VZrCN (space group R3̄m, #166) was studied in SevenNet-l3i5 (machine-learned potential), where its formation enthalpy equals -0.94 eV per atom.
Within DFT (r2SCAN), Mn₂AlB₂ MAB phase (ε_[100] = +2%, uniaxial) is found to have a volume of 9.0 Å^3/atom. Experimentally, unstrained Mn2AlB2 (Cmmm) has a volume of 9.35 Å³/atom (diffraction).